First-principles data

YVFe<sub>11</sub> (Imm2, no. 44) by PBE => largest spin moment on one atom 2.410 μB
BiFeO<sub>2</sub>S (P4mm, no. 99), ε = +4.5% along [110], all other strain components zero by PBE => largest spin moment on one atom 3.458 μB, energy relative to the unstrained cell 18.65 meV/atom, uniaxial stress, positive in tension 7.657 GPa
RbNiZn<sub>3</sub>F<sub>9</sub> (P-6c2, no. 188) by r2SCAN => largest spin moment on one atom 1.770 μB
SrMnBi<sub>2</sub> (I-4m2, no. 119) by PBE => largest spin moment on one atom 3.787 μB [measured: SrMnBi2 (I4/mmm): ordered moment 3.75 μB (single crystal, for Mn, 10 K, single-crystal neutron diffraction)]
Fe6TeSe5 (R3) by LDA => largest spin moment on one atom 2.916 μB
MgCr<sub>4</sub>Se<sub>8</sub> (R3m, no. 160), using the MgCr<sub>4</sub>S<sub>8</sub> cell parameters by HSE06 => largest spin moment on one atom 3.123 μB
KLaMnO<sub>3</sub> (C2/m, no. 12) by r2SCAN => largest spin moment on one atom 4.310 μB
Na<sub>2</sub>CuF<sub>4</sub> (P2<sub>1</sub>/c, no. 14), uniaxial [010] strain of +2% by PBE+D4 => largest spin moment on one atom 0.761 μB
SrRuO3 (I4/mcm), +1.5% uniaxial strain along [100] by HSE06 => largest spin moment on one atom 1.139 μB [measured: unstrained SrRuO3 (perovskite, Pnma): ordered moment 1.4 μB (for Ru, neutron diffraction)]
TaVO4 (P21/c) by PBEsol (remark: doubtful) => largest spin moment on one atom 1.736 μB
Sr2FeO3Cl (P4/nmm), -3% uniaxial strain along [110] by PBEsol => largest spin moment on one atom 3.421 μB, energy relative to the unstrained cell 7.334 meV/atom, uniaxial stress, positive in tension -4.933 GPa [measured: unstrained Sr2FeO3Cl (P4/nmm): ordered moment 3.929 μB (for Fe, 4 K, neutron powder diffraction)]
Mn2Cu3NiO6 (C2/m) by PBE+U => largest spin moment on one atom 3.830 μB
RbFeF4 (P4/mmm) by r2SCAN => largest spin moment on one atom 3.945 μB
La<sub>2</sub>Pd<sub>7</sub>Ni<sub>2</sub>Sb<sub>3</sub> (Cmcm, no. 63) by PBE => largest spin moment on one atom 0.000 μB
MnSeO4 (Cmcm), spins ferromagnetic by RPBE+U => largest spin moment on one atom 4.687 μB [measured: MnSeO4 (α, NiSO4 type, Cmcm): ordered moment 4.76 μB (for Mn, 5 K, neutron diffraction)]
pyrochlore In<sub>2</sub>Mn<sub>2</sub>O<sub>7</sub>, ferromagnetic configuration by HSE06 => largest spin moment on one atom 3.028 μB